Simulation summary

Cu2CN2 [I4/mmm], -1.5% biaxial strain in the (100) plane
functional: PBEsol
E(ε) − E(0): 3.196 meV atom⁻¹
average in-plane stress (tensile positive): -2.716 GPa

ErCrTeO6 [P-31c]
functional: PBE+U
V/N: 12.5 Å3/atom

CaPb3 [Pm-3m]
functional: SCAN
V/N: 29.1 Å3/atom
expt.: volume = 29.25 Å³/atom (diffraction)

TaNiSi [F-43m]
functional: PBEsol
V/N: 14.7 Å3/atom

ScCd2SbO6 [Fm-3m]
functional: PBEsol
V/N: 12.5 Å3/atom

Ag5PdSn2 [Pmm2]
functional: r2SCAN
density of states N(E) averaged over approximately EF ± 0.2 eV: 0.276 states/eV per atom

barium disilicide (BaSi2) [P6/mmm], [1-100] axis strained uniaxially by +0.5%
functional: PBEsol
V/N: 24.4 Å3/atom
expt.: unstrained BaSi2 (P6/mmm): volume = 26.87 Å³/atom (diffraction)

rutile MgF2 [P42/mnm]
functional: PBEsol
softest optical mode frequency at q = 0 (negative if unstable): 83.33 cm⁻¹

Cs3KRb2Cl3Br3 [Cmm2], +2.4% (010) biaxial strain
functional: r2SCAN
remark: doubtful
hole effective mass (harmonic mean over directions): 1.732 m_0

Sc2GaAlO6 [R3], [0001]–[1-100] shear strain: +0.75%
functional: PBEsol
E(ε) − E(0): 0.176 meV atom⁻¹
shear component of the stress tensor: 0.720 GPa

TiSnTeSSe2, sheet, +1% biaxial strain in its plane
functional: HSE06
remark: doubtful: the step to a band edge, which was taken from another method's bands, may not hold here
valence band maximum below the vacuum level: 5.98 eV

Pb2RuTaO6 [P4/mmm], [001] axis strained uniaxially by -1%
functional: PBEsol
net magnetic moment μ: 0.09 μ_B/atom

selenium (Se) [P3121], -1% (0001) biaxial strain
functional: PBE+D3(BJ)
E(ε) − E(0): 0.588 meV atom⁻¹
average in-plane stress (tensile positive): -0.327 GPa

rubidium lead bromide (RbPbBr3) [Pm-3m], at the lattice parameters of RbCdBr3
functional: PBEsol
remark: doubtful: the gap is so narrow that the bands may be inverted
hole effective mass (harmonic mean over directions): 0.025 m_0

HgZnSeTe [R3m]
functional: Stillinger-Weber (force field)
V/N: 28.2 Å3/atom

diplatinum silicide (Pt2Si) [P63/mmc], 8 GPa
functional: r2SCAN+rVV10
theoretical energy band gap: 0.00 eV

SrPbHf2O6 [I4mm]
functional: PW91
remark: doubtful: it includes the strain energy of another functional's geometry
heat of formation: -2.95 eV per atom

NbBi [I41md]
functional: PW91
V/N: 23.2 Å3/atom

WTa2 [P-3m1]
functional: LDA
remark: without LO-TO splitting
highest Γ-point phonon frequency: 171 cm⁻¹

quartz (silica) [P3121]
functional: MACE-MPA-0 (machine-learned potential)
V/N: 13.4 Å3/atom
expt.: volume = 12.57 Å³/atom (diffraction)

ordered Hg0.5Zn0.5Te [R3m], +2.4% (0001) biaxial strain
functional: PBEsol
lattice strain Δd/d0 of the (0001) planes: -1.716 %

3C-silicon carbide [F-43m], [110] axis strained uniaxially by -1.5%
functional: GFN1-xTB (tight binding)
remark: without LO-TO splitting
highest Γ-point phonon frequency: 702 cm⁻¹
expt.: unstrained SiC (3C (zinc blende), F-43m): highest zone-centre phonon = 797.5 cm⁻¹ (292 K, FTIR reflectance)

Pb3S2Se [I4/mmm], -1% (001) biaxial strain
functional: PBEsol
remark: without LO-TO splitting
highest Γ-point phonon frequency: 179 cm⁻¹

hexagonal chromium disilicide, [0001] axis strained uniaxially by +3%
functional: vdW-DF-cx
remark: without LO-TO splitting
highest Γ-point phonon frequency: 469 cm⁻¹
expt.: CrSi2 (P6222): highest zone-centre phonon = 456 cm⁻¹ (the highest Raman-active mode, at 295 K, by Raman spectroscopy, on a single crystal)

CdHgSSe [P3m1]
functional: r2SCAN
remark: doubtful: the gap is so narrow that the bands may be inverted
electron band mass: 0.03 m_0

ordered W0.25Mo0.75N [P2/m], +2.4% (010) biaxial strain
functional: PBEsol
V/N: 10.1 Å3/atom

Cd2ZnSeTe2 [Imm2]
functional: PBE
heat of formation: -0.45 eV per atom

In2O [Pn-3m]
functional: vdW-DF-cx
softest optical mode frequency at q = 0 (negative if unstable): -87.81 cm⁻¹

In3AlO6 [R3], -1% biaxial strain in the (10-10) plane
functional: SevenNet-0 (machine-learned potential)
E(ε) − E(0): 1.812 meV atom⁻¹
average in-plane stress (tensile positive): -2.424 GPa

BaHg [Pm-3m], +2% (001) biaxial strain
functional: optB86b-vdW
remark: without LO-TO splitting
highest Γ-point phonon frequency: 72 cm⁻¹

InGaAl2N4 [P-6m2], 2 GPa
functional: LDA
hole effective mass (harmonic mean over directions): 0.580 m_0

ordered Cd0.5Zn0.5Se [P3m1]
functional: B3PW91
theoretical minimum direct band gap: 1.944 eV
expt.: Cd0.5Zn0.5Se (alloy, F-43m): band gap = 2.1 eV (experimental value quoted from Adachi's 2009 compilation)